DFT results

Compound  Symmetry  System  lab value  Theory  Remark  Result
VWMoPd  I4mm  -  -  r2SCAN  -  formation energy -0.04 eV/atom
Zr2Ta2NbCo  C2/m  +2% uniaxial strain along [001], other dimensions held  -  MS1  -  density of states within about 0.2 eV of the Fermi level 0.730 states/eV per atom
TiFe<sub>4</sub>Al<sub>8</sub>  I4/mmm  P = 5 GPa  -  WC  -  density of states within about 0.4 eV of the Fermi level 0.585 states/eV per atom; spin polarisation near the Fermi level -13.05 %; largest spin moment on one atom 1.232 μB
ScTiPbN  P-3m1  same cell size and shape as ScTiSnN  -  HSE06  -  density of states within about 0.2 eV of the Fermi level 0.348 states/eV per atom
SrSiS<sub>3</sub>  Pm-3m  -  -  PBEsol  -  Poisson's ratio (Hill average) 0.268; longitudinal speed of sound in a polycrystal 6.117 km/s; transverse speed of sound in a polycrystal 3.444 km/s; elastic Debye temperature 422.5 K
Pb<sub>2</sub>SnCdTe<sub>4</sub>  R3m  ordered, space group R3m, 10% unlike pairs  -  PBEsol  -  volume 31.1 Å³/atom
Mg<sub>2</sub>VO<sub>3</sub>  Immm  +2% [010] uniaxial strain  -  PBEsol+U  -  largest spin moment on one atom 2.472 μB
Mo<sub>5</sub>Ge<sub>3</sub>  I4/mcm  +0.75% [001] uniaxial strain  -  HSE06  -  density of states within about 0.4 eV of the Fermi level 0.504 states/eV per atom
BaPtSn  P213  -  -  LAK  doubtful: the average over energy may be far from the value at the Fermi level itself, and can even change the other way  density of states within about 0.4 eV of the Fermi level 0.288 states/eV per atom
TaPt<sub>2</sub>Cu  P4/mmm  -  -  M06-SX  -  density of states within about 0.2 eV of the Fermi level 0.299 states/eV per atom; mean Fermi velocity 9.916 10⁵ m/s
Hf<sub>4</sub>Pt<sub>3</sub>Ag  Pm  -  -  r2SCAN  -  density 15.41 g/cm³; mean distance to the nearest neighbour 2.759 Å; lattice constant a 5.469 Å; lattice constant b 4.323 Å; lattice constant c 6.764 Å; β of the conventional cell 108.5 °
C<sub>10</sub>H<sub>6</sub>Br<sub>2</sub>N<sub>4</sub>  P-1  -  -  HSE06+D3  -  volume 12.7 Å³/atom
kotulskite (PdTe)  P63/mmc  -  volume = 21.17 Å³/atom (diffraction)  PET-MAD-S 1.6 (machine-learned potential)  -  volume 21.9 Å³/atom
CaRhFeGe<sub>2</sub>  I-4m2  -  -  PET-OMat-S (machine-learned potential)  -  elastic constant C44 51.34 GPa; Poisson's ratio (Hill average) 0.285; longitudinal speed of sound in a polycrystal 5.166 km/s; transverse speed of sound in a polycrystal 2.831 km/s; elastic Debye temperature 362.0 K
Hf<sub>6</sub>NO  P-3  (0001) in-plane biaxial strain of +2%, no out-of-plane cell relaxation  -  r2SCAN  -  density of states within about 0.4 eV of the Fermi level 0.504 states/eV per atom; mean in-plane stress, positive in tension 6.871 GPa
SnTi<sub>2</sub>Te<sub>3</sub>Se<sub>3</sub>  P3m1  same cell size and shape as SnPd<sub>2</sub>Te<sub>3</sub>Se<sub>3</sub>  -  r2SCAN+D3(BJ)  -  theoretical band gap 0.00 eV
CaLaNi2Si4  Amm2  -  -  N12  -  formation energy -0.80 eV/atom
Ba<sub>3</sub>GeO  Pm-3m  -  Ba3GeO (orthorhombic inverse perovskite, Pnma): band gap = 0.58 eV (ceramic, 300 K, diffuse reflectance)  mBJ  -  theoretical band gap 0.00 eV
V<sub>3</sub>Ir<sub>3</sub>Ge<sub>2</sub>Si  P-62m  same cell size and shape as Nb<sub>3</sub>Ir<sub>3</sub>Ge<sub>2</sub>Si  -  PBEsol  -  density of states within about 0.2 eV of the Fermi level 0.942 states/eV per atom; spin polarisation near the Fermi level 47.57 %; largest spin moment on one atom 1.300 μB
Ag<sub>2</sub>NiSn  P3m1  -  -  PET-OMat-S (machine-learned potential)  -  shear modulus (Hill average) 14.35 GPa; Young's modulus (Hill average) 40.61 GPa; elastic constant C11 87.23 GPa; elastic constant C12 68.48 GPa; elastic constant C13 74.50 GPa; elastic constant C33 130.2 GPa
TiIr  Pmma  -  -  PBEsol  -  density of states within about 0.4 eV of the Fermi level 0.793 states/eV per atom
InAlB2N4  P3m1  -  -  vdW-DF  -  mean electron effective mass 0.40 m_e
Sc<sub>2</sub>S<sub>3</sub>  Fddd  P = 1.5 GPa  -  r2SCAN  -  volume 20.9 Å³/atom
VMoTaO<sub>6</sub>  P4<sub>2</sub>nm  -  -  SCAN+rVV10  not the ground state; doubtful: it includes the strain energy of another functional's geometry  formation energy -2.59 eV/atom
In4Se3  Pnnm  +1.8% shear strain between [010] and [001]  -  PET-MAD-S 1.6 (machine-learned potential)  -  energy relative to the unstrained cell 0.672 meV/atom; shear stress 0.419 GPa
NpSi3  P4/mmm  +2.4% biaxial strain in the (001) plane  -  PET-OMat-S (machine-learned potential)  -  volume 16.6 Å³/atom
Fe<sub>2</sub>Mo  P6<sub>3</sub>/mmc  biaxially strained by -0.75% in the (11-20) plane  -  vdW-DF2  doubtful  net magnetic moment 0.43 μB/atom
La<sub>2</sub>W  I4/mmm  -  -  r2SCAN  -  density 8.566 g/cm³; mean distance to the nearest neighbour 3.087 Å; lattice constant a 3.509 Å; lattice constant c 14.54 Å; mean distance from the La site to its 14 nearest neighbours 3.750 Å
Mn<sub>3</sub>Fe  P6<sub>3</sub>/mmc  -  -  HSE06  -  theoretical band gap 0.00 eV
Sr<sub>3</sub>Ca<sub>3</sub>HfO<sub>8</sub>  C2/m  under uniaxial strain of +2% in the [001] direction, other dimensions fixed  -  PBEsol  -  energy relative to the unstrained cell 3.051 meV/atom; uniaxial stress, positive in tension 3.344 GPa
MnFe3Co3Pt  P4mm  -  -  PBEsol  not the ground state  density of states within about 0.2 eV of the Fermi level 1.139 states/eV per atom; spin polarisation near the Fermi level -3.29 %; largest spin moment on one atom 2.950 μB
ScPd<sub>4</sub>ZnGa<sub>2</sub>  I-4m2  -  -  PBEsol  -  volume 14.8 Å³/atom